Relaxed structures from a DFT study of interstitial Pt in Te (P3121)

They can include metastable forms and reference structures, such as a clean host or a free molecule. Learned potentials proposed many of the starting structures, and made any amorphous part.

A periodic cell (PtTe54, charge +1, net moment 1 μB), relaxed in r2SCAN+rVV10 with forces of up to 0.13 eV/Å left:
55
Lattice="-13.4167 0 0 -6.7084 -11.6192 0 -6.7084 3.8731 11.8911" pbc="T T T"
Te -9.546 -8.824 0.045
Te -5.156 -8.814 0.045
Te -7.319 -4.912 0.018
Te -2.889 -4.939 0.049
Te -14.019 -1.106 0.02
Te -9.551 -1.136 0.025
Te -5.046 -1.081 0.002
Te -11.746 -4.93 0.058
Te -14.011 -8.946 0.154
Te -16.764 -7.718 1.971
Te -7.771 -7.737 2.023
Te -14.455 -3.889 2.017
Te -5.468 -3.858 1.965
Te -12.237 -0.013 2
Te -7.746 -0.006 2.003
Te -3.243 -0.006 1.984
Te -12.204 -7.758 2.054
Te -10.004 -3.863 2.054
Te -7.233 -2.719 3.851
Te -9.528 1.076 3.91
Te -4.994 1.051 3.942
Te -18.477 -6.687 3.969
Te -14.006 -6.73 3.959
Te -9.562 -6.723 3.963
Te -11.832 -2.852 3.956
Te -16.22 -2.833 3.972
Te -13.993 1.029 3.952
Te -11.972 -5.035 5.904
Te -7.305 -4.779 5.902
Te -9.579 -1.129 5.894
Te -14.011 -8.862 5.97
Te -22.97 -8.827 5.979
Te -18.494 -8.822 5.953
Te -16.266 -4.922 5.997
Te -14.021 -1.078 5.967
Te -18.414 -1.022 5.951
Pt -8.038 -2.857 7.567
Te -16.706 -7.768 7.932
Te -21.187 -7.713 7.936
Te -7.777 -0.1 7.937
Te -12.214 -0.02 7.936
Te -12.252 -7.782 7.955
Te -14.482 -3.868 7.972
Te -18.904 -3.72 8.033
Te -16.645 0.029 7.963
Te -10.317 -4.048 8.062
Te -22.946 -6.78 9.932
Te -18.446 -6.722 9.892
Te -14.009 -6.733 9.909
Te -16.208 -2.823 9.937
Te -9.533 1.011 9.897
Te -18.425 1.051 9.911
Te -13.972 1.059 9.883
Te -11.942 -2.761 9.999
Te -20.678 -2.849 10.169

A periodic cell (PtTe54, charge +1, net moment 1 μB), relaxed in r2SCAN+rVV10 with forces of up to 0.13 eV/Å left:
55
Lattice="-13.4167 0 0 -6.7084 -11.6192 0 -6.7084 3.8731 11.8911" pbc="T T T"
Te -14.065 -8.806 0.018
Te -2.903 -5.006 0.016
Te -11.797 -4.906 0.018
Te -5.146 -1.124 0.023
Te -9.589 -1.041 0.009
Te -9.513 -8.87 0.246
Te -14.025 -1.346 0.165
Te -16.791 -7.73 1.934
Te -12.292 -7.722 1.994
Te -14.499 -3.908 2.04
Te -9.997 -3.824 1.981
Te -5.56 -3.822 1.999
Te -3.333 -0.11 2.03
Te -12.249 0.036 1.963
Te -7.803 0.045 1.988
Te -7.736 -7.641 2.106
Te -18.465 -6.627 3.921
Te -11.746 -2.762 3.937
Te -14.026 1.106 3.899
Te -9.556 1.111 3.934
Te -14.009 -6.712 3.989
Te -9.556 -6.601 4.01
Te -16.257 -2.831 3.959
Te -7.296 -2.763 3.959
Te -5.077 1.041 3.951
Te -13.975 -8.863 5.935
Te -18.57 -8.772 5.912
Te -11.71 -4.874 5.942
Te -9.567 -1.009 5.948
Te -14.008 -0.93 5.907
Te -22.962 -8.76 5.976
Te -16.219 -4.957 5.977
Te -20.713 -4.868 5.986
Te -18.494 -1.03 5.97
Te -12.05 -7.828 7.812
Te -14.322 -3.774 7.782
Te -16.788 -7.788 7.92
Te -7.771 0.018 7.945
Te -16.667 0.074 7.914
Te -12.229 0.114 7.922
Te -21.164 -7.672 7.967
Te -18.911 -3.837 7.975
Te -9.908 -3.784 7.95
Te -14.068 -7.282 9.775
Te -11.694 -2.664 9.848
Te -22.978 -6.662 9.898
Te -18.468 -6.73 9.928
Te -20.701 -2.807 9.908
Te -16.11 -2.768 9.894
Te -18.441 1.031 9.885
Te -9.556 0.997 9.915
Te -14.015 1.114 9.884
Pt -14.521 -4.826 10.191
Te -12.015 -4.818 11.755
Te -14.067 -1.007 11.881

A periodic cell (PtTe54, charge +2), relaxed in HSE06:
55
Lattice="-13.4167 0 0 -6.7084 -11.6192 0 -6.7084 3.8731 11.8911" pbc="T T T"
Pt -16.026 -9.152 0.005
Te -11.769 -4.926 0.018
Te -7.276 -4.93 0.003
Te -5.031 -1.07 0.023
Te -9.534 -8.778 0.052
Te -5.166 -8.678 0.091
Te -9.624 -1.338 0.11
Te -5.529 -3.834 1.943
Te -16.798 -7.634 1.965
Te -14.515 -3.874 1.987
Te -10.072 -3.917 2.039
Te -7.842 -0.167 2.021
Te -12.361 -0.033 1.98
Te -3.291 -0.01 1.993
Te -12.144 -7.681 2.075
Te -7.904 -7.705 2.075
Te -7.258 -2.704 3.81
Te -14.02 -6.782 3.915
Te -16.212 -2.835 3.942
Te -9.553 0.908 3.949
Te -14.042 1.003 3.945
Te -11.802 -2.86 3.964
Te -4.978 1.038 3.956
Te -9.597 -6.721 4.058
Te -18.846 -6.434 4.355
Te -14.032 -8.867 5.904
Te -20.568 -4.853 5.916
Te -18.422 -0.995 5.943
Te -16.177 -4.872 5.972
Te -11.853 -4.929 5.965
Te -9.55 -1.086 5.956
Te -14.015 -1.038 5.951
Te -22.875 -8.767 6.08
Te -18.644 -8.687 6.06
Te -16.691 -7.81 7.886
Te -12.374 -7.803 7.89
Te -14.472 -3.851 7.95
Te -10.148 -3.943 7.949
Te -18.725 -3.821 7.916
Te -16.698 -0.006 7.946
Te -12.266 0.006 7.918
Te -7.772 -0.037 7.924
Te -21.1 -7.726 8.033
Te -20.539 -2.815 9.787
Te -18.316 -6.796 9.888
Te -14.049 -6.811 9.88
Te -16.22 -2.854 9.906
Te -11.793 -2.794 9.866
Te -18.448 0.989 9.891
Te -13.972 0.984 9.898
Te -9.496 0.965 9.885
Te -23.09 -7.007 9.995
Te -20.239 -4.911 11.745
Te -22.939 -1.065 11.889
Te -7.354 2.756 11.89

A periodic cell (PtTe54, charge +1, net moment 1 μB), relaxed in HSE06:
55
Lattice="-13.4167 0 0 -6.7084 -11.6192 0 -6.7084 3.8731 11.8911" pbc="T T T"
Te -16.261 -4.931 0.015
Te -11.751 -4.908 0.028
Te -7.3 -4.925 0.031
Te -5.048 -1.077 0.028
Te -0.642 -1.103 0.002
Te -9.523 -8.772 0.051
Te -5.14 -8.673 0.072
Te -9.587 -1.287 0.09
Te -16.757 -7.649 1.975
Te -14.534 -3.881 1.995
Te -10.034 -3.899 2.043
Te -5.569 -3.866 2.007
Te -7.836 -0.124 2.004
Te -12.347 -0.036 1.98
Te -3.308 -0.02 1.996
Te -12.133 -7.659 2.09
Te -7.844 -7.717 2.069
Te -13.994 -6.743 3.949
Te -7.293 -2.794 3.937
Te -14.032 0.985 3.948
Te -9.545 0.962 3.925
Te -9.55 -6.715 4.04
Te -16.239 -2.877 3.957
Te -11.773 -2.869 3.973
Te -5 1.024 3.953
Te -18.682 -6.596 4.173
Te -14.026 -8.838 5.913
Te -18.454 -1.008 5.95
Te -9.554 -1.039 5.947
Te -22.885 -8.776 6.038
Te -18.577 -8.738 5.982
Te -16.256 -4.934 5.963
Te -11.772 -4.909 5.989
Te -7.292 -4.818 5.995
Te -14.025 -1.059 5.96
Te -16.706 -7.818 7.88
Te -12.354 -7.796 7.905
Te -14.515 -3.888 7.938
Te -18.879 -3.81 7.904
Te -16.714 -0.009 7.944
Te -12.279 -0.018 7.927
Te -7.788 -0.003 7.924
Te -21.105 -7.749 7.976
Te -10.074 -3.887 7.976
Te -20.575 -2.726 9.828
Te -23.061 -7.005 9.943
Te -18.343 -6.81 9.879
Te -14.042 -6.799 9.887
Te -16.212 -2.87 9.903
Te -11.804 -2.791 9.867
Te -18.445 0.993 9.897
Te -13.979 0.971 9.905
Te -9.518 0.978 9.894
Te -20.234 -4.842 11.745
Pt -22.711 -5.283 11.872

A periodic cell (PtTe54), relaxed in HSE06:
55
Lattice="-13.4167 0 0 -6.7084 -11.6192 0 -6.7084 3.8731 11.8911" pbc="T T T"
Te -18.476 -8.895 0.05
Te -14.025 -8.834 0.021
Te -9.557 -8.788 0.016
Te -16.192 -4.956 0.012
Te -11.755 -4.929 0.012
Te -7.353 -4.916 0.011
Te -9.535 -1.125 0.044
Te -7.839 -7.613 1.938
Te -12.202 -0.049 1.93
Te -16.717 -7.756 1.975
Te -12.288 -7.772 1.994
Te -14.48 -3.907 2.016
Te -10.06 -3.872 2.011
Te -5.613 -3.841 1.963
Te -7.875 -0.006 2.046
Te -3.373 -0.047 1.971
Te -14.004 1.047 3.729
Te -18.389 -6.512 3.812
Te -9.559 -6.664 3.916
Te -16.231 -2.909 3.941
Te -5.036 0.987 3.942
Te -13.99 -6.765 3.96
Te -11.792 -2.855 3.99
Te -7.327 -2.816 3.955
Te -9.626 0.893 4.034
Pt -12.529 0.962 5.815
Te -9.555 -8.742 5.923
Te -7.316 -4.875 5.938
Te -14.003 -8.814 5.966
Te -16.209 -4.916 5.966
Te -11.778 -4.938 5.968
Te -13.957 -1.157 5.965
Te -9.487 -1.159 6.019
Te -18.44 -1.052 5.951
Te -18.459 -8.251 6.071
Te -12.22 -7.802 7.92
Te -21.277 -7.716 7.928
Te -18.978 -3.882 7.921
Te -16.646 -0.032 7.896
Te -16.547 -7.628 8.047
Te -14.485 -3.956 7.966
Te -10.028 -3.947 7.962
Te -7.699 -0.064 7.954
Te -12.118 -0.116 8.111
Te -22.971 -6.799 9.929
Te -13.934 -6.822 9.907
Te -18.395 -6.698 9.928
Te -11.74 -2.986 9.945
Te -20.682 -2.911 9.903
Te -16.223 -2.905 9.879
Te -18.378 0.962 9.863
Te -13.962 1.01 9.886
Te -9.369 0.972 9.932
Te -20.661 2.731 11.885
Te -11.825 2.833 11.884

A periodic cell (PtTe54, charge +2), relaxed in DD-RSH-CAM:
55
Lattice="-13.4167 0 0 -6.7084 -11.6192 0 -6.7084 3.8731 11.8911" pbc="T T T"
Pt -16.035 -9.169 0.025
Te -16.253 -4.957 0.01
Te -11.779 -4.947 0.019
Te -5.049 -1.096 0.025
Te -9.541 -8.798 0.059
Te -5.185 -8.703 0.113
Te -9.641 -1.347 0.087
Te -16.784 -7.631 1.988
Te -14.494 -3.869 1.991
Te -10.055 -3.905 2.038
Te -5.51 -3.832 1.955
Te -7.822 -0.16 2.011
Te -12.342 -0.034 1.982
Te -3.272 -0.008 1.998
Te -12.11 -7.681 2.078
Te -7.88 -7.703 2.085
Te -7.272 -2.678 3.814
Te -14.014 -6.754 3.919
Te -16.223 -2.809 3.942
Te -9.56 0.931 3.946
Te -14.054 1.029 3.941
Te -11.813 -2.834 3.963
Te -4.988 1.056 3.962
Te -9.616 -6.705 4.063
Te -18.831 -6.434 4.32
Te -14.044 -8.891 5.903
Te -20.588 -4.865 5.918
Te -9.574 -1.103 5.945
Te -18.436 -1.019 5.942
Te -18.642 -8.72 6.048
Te -11.86 -4.951 5.971
Te -16.196 -4.896 5.976
Te -14.025 -1.058 5.95
Te -22.894 -8.809 6.072
Te -16.666 -7.811 7.884
Te -12.352 -7.808 7.888
Te -14.451 -3.853 7.948
Te -18.714 -3.813 7.918
Te -16.673 -0.005 7.948
Te -12.245 0.007 7.92
Te -7.756 -0.034 7.924
Te -21.063 -7.76 8.016
Te -10.135 -3.926 7.953
Te -20.542 -2.77 9.791
Te -18.333 -6.78 9.877
Te -14.059 -6.794 9.875
Te -16.225 -2.834 9.905
Te -11.805 -2.776 9.887
Te -18.459 1.006 9.891
Te -13.982 1.006 9.894
Te -9.509 0.982 9.892
Te -23.078 -6.992 9.968
Te -20.239 -4.907 11.737
Te -13.989 -1.077 11.89
Te -7.369 2.733 11.888

A periodic cell (PtTe54, charge +1, net moment 1 μB), relaxed in DD-RSH-CAM:
55
Lattice="-13.4167 0 0 -6.7084 -11.6192 0 -6.7084 3.8731 11.8911" pbc="T T T"
Pt -16.017 -9.2 0.044
Te -16.283 -4.956 0.028
Te -11.765 -4.932 0.028
Te -7.312 -4.943 0.024
Te -5.066 -1.105 0.028
Te -0.664 -1.127 0.001
Te -9.529 -8.797 0.059
Te -5.16 -8.702 0.088
Te -9.621 -1.3 0.058
Te -16.74 -7.631 2.007
Te -14.509 -3.874 2
Te -10.02 -3.885 2.039
Te -5.55 -3.859 2.007
Te -7.831 -0.129 1.997
Te -12.333 -0.04 1.985
Te -3.293 -0.019 2.001
Te -12.096 -7.658 2.095
Te -7.822 -7.71 2.081
Te -7.303 -2.746 3.918
Te -14.047 1.013 3.945
Te -9.56 0.99 3.927
Te -13.987 -6.718 3.954
Te -9.574 -6.698 4.046
Te -16.252 -2.848 3.951
Te -11.781 -2.844 3.975
Te -5.01 1.048 3.961
Te -18.688 -6.57 4.163
Te -14.035 -8.86 5.918
Te -9.569 -1.056 5.931
Te -18.469 -1.031 5.945
Te -22.903 -8.817 6.035
Te -18.574 -8.765 5.977
Te -16.267 -4.951 5.963
Te -11.779 -4.938 5.993
Te -7.304 -4.838 5.985
Te -14.035 -1.079 5.957
Te -16.675 -7.813 7.882
Te -12.32 -7.8 7.908
Te -14.485 -3.881 7.94
Te -18.859 -3.808 7.898
Te -16.686 -0.006 7.943
Te -12.246 -0.02 7.929
Te -7.77 0 7.925
Te -21.068 -7.783 7.953
Te -10.037 -3.869 7.964
Te -20.58 -2.7 9.826
Te -23.045 -6.986 9.925
Te -18.366 -6.793 9.863
Te -14.063 -6.789 9.874
Te -16.219 -2.851 9.9
Te -11.796 -2.783 9.884
Te -18.46 1.009 9.895
Te -13.991 0.996 9.896
Te -9.53 0.993 9.899
Te -20.243 -4.843 11.751

A periodic cell (PtTe54), relaxed in DD-RSH-CAM with forces of up to 0.12 eV/Å left:
55
Lattice="-13.4167 0 0 -6.7084 -11.6192 0 -6.7084 3.8731 11.8911" pbc="T T T"
Te -18.491 -8.912 0.049
Te -14.039 -8.853 0.022
Te -9.574 -8.813 0.014
Te -16.208 -4.979 0.011
Te -11.769 -4.95 0.012
Te -7.361 -4.946 0.018
Te -9.552 -1.146 0.043
Te -7.818 -7.619 1.937
Te -12.186 -0.045 1.931
Te -12.266 -7.771 1.997
Te -16.695 -7.75 1.975
Te -14.459 -3.905 2.017
Te -10.037 -3.871 2.011
Te -5.586 -3.839 1.962
Te -7.853 -0.008 2.046
Te -3.354 -0.046 1.967
Te -14.013 1.072 3.718
Te -18.402 -6.494 3.809
Te -9.567 -6.645 3.915
Te -16.244 -2.893 3.936
Te -5.043 1.007 3.941
Te -13.999 -6.745 3.958
Te -11.805 -2.842 3.991
Te -7.34 -2.796 3.958
Te -9.627 0.912 4.03
Pt -12.528 0.946 5.801
Te -9.566 -8.763 5.922
Te -7.328 -4.896 5.939
Te -14.017 -8.834 5.968
Te -11.791 -4.963 5.969
Te -16.218 -4.933 5.967
Te -13.97 -1.174 5.957
Te -9.506 -1.178 6.018
Te -18.454 -1.073 5.951
Te -18.455 -8.262 6.076
Te -12.194 -7.802 7.921
Te -21.255 -7.714 7.93
Te -18.955 -3.88 7.923
Te -16.624 -0.033 7.897
Te -14.462 -3.956 7.969
Te -10.005 -3.944 7.964
Te -7.676 -0.062 7.955
Te -16.524 -7.623 8.056
Te -12.096 -0.103 8.115
Te -22.979 -6.777 9.929
Te -13.944 -6.799 9.907
Te -18.408 -6.676 9.928
Te -11.748 -2.966 9.948
Te -20.691 -2.889 9.903
Te -16.232 -2.887 9.88
Te -18.388 0.981 9.863
Te -13.97 1.021 9.887
Te -9.379 0.99 9.934
Te -20.681 2.711 11.885
Te -11.84 2.815 11.883
